First-principles data

MnSbO4 (space group P21/c, #14) by a test of r2SCAN+U's magnetic order (no splitting calculated) => mean AM spin splitting at the HSE06 level 0.000 eV
delafossite silver ferrite (space group R-3m, #166) by r²SCAN => magnetic moment per atom 0.00 Bohr magnetons per atom
Rb2AgFeCl6 (space group Fm-3m) by r2SCAN+rVV10 => D_calc 3.57 g/cm³, energy above the lowest-energy combination of other phases -25 meV per atom, cohesive energy 3.35 eV per atom
ikaite (CaCO3·6H2O) by an optimally tuned hybrid => computed energy band gap 9.52 eV
ZrCuCsS3 (space group Cmcm, #63) by r²SCAN => modulus of rigidity (G) 29 GPa, Young's modulus E 71 GPa
mercurous tungstate (space group Pc, #7) by r2SCAN+U => formation energy from the elements -1.42 eV per atom; vs expt.: Hg2WO4 (phase not stated): formation enthalpy -958 kJ/mol (298 K)
Tl4ICl3 (space group Pm) by HSE06 => computed energy band gap 2.74 eV
LiV(OH)6 (space group R3) by r2SCAN+U+rVV10 => magnetic moment per atom 0.00 Bohr magnetons per atom
IrRe3Hf2 (space group P63/mmc, #194) by PBEsol => D_calc 18.39 g/cm³, DOS(EF) 0.90 per eV per atom
Ga2Au (space group Fm-3m, #225) by PBE => D_calc 9.33 g/cm³, cohesive energy 3.01 eV per atom, DOS(EF) 0.33 per eV per atom
rubidium ferrate (space group Pnma, #62) by r2SCAN+U => maximum local moment m_max 1.43 Bohr magnetons, magnetization 0.00 T, min(E_non-FM) − EFM -0.5 meV per magnetic atom
O3-sodium chromite (space group R-3m, #166) by r2SCAN+U => formation energy from the elements -2.27 eV per atom; vs expt.: formation enthalpy -875.3 kJ/mol (298 K)
Co2Li3Si2 (space group R-3m, #166) by r²SCAN (remark: the magnetic order is undecided) => magnetic moment per atom 0.04 Bohr magnetons per atom
silver sulphide (space group Cmcm, #63) by HSEsol => mean atomic volume 23.1 A^3/atom; vs expt.: Ag2S (P21/c): volume 18.90 Å³/atom (diffraction)
lithium hexafluoroarsenate (space group R-3, #148) by HSE06 => computed energy band gap 8.38 eV
Ni21V2B6 (space group Fm-3m, #225) by r²SCAN (remark: the magnetic order is undecided) => maximum local moment m_max 0.63 Bohr magnetons, magnetization 0.03 T, absolute value of the spin polarization at EF 14 %
BiFeO3 (space group R-3) by r2SCAN+U => formation energy from the elements -1.47 eV per atom
MgSiP2O8 (space group C2, #5), spin-paired calculation by r²SCAN => D_calc 2.40 g/cm³, cohesive energy 5.64 eV per atom
Pb3(CO3)2F2 (space group C2) by r2SCAN+rVV10 => energy above the lowest-energy combination of other phases 9 meV per atom
Li2Ni3Cu3 (space group R32) by r²SCAN => D_calc 7.11 g/cm³, energy above the lowest-energy combination of other phases 59 meV per atom, cohesive energy 3.54 eV per atom, DOS(EF) 0.56 per eV per atom
MnHg3Te2Cl4 (space group C2/m, #12) by r2SCAN+rVV10 => maximum local moment m_max 4.39 Bohr magnetons, magnetization 0.00 T, min(E_non-FM) − EFM -37 meV per magnetic atom
Ni6Mo2Ta11 (space group Cmmm, #65) by r²SCAN => D_calc 14.41 g/cm³, cohesive energy 6.83 eV per atom, DOS(EF) 1.04 per eV per atom
AgBS2 (space group I-42d) by r²SCAN => D_calc 4.70 g/cm³
MgSrH4 (space group Cmc21, #36) by HSE06 => computed energy band gap 3.71 eV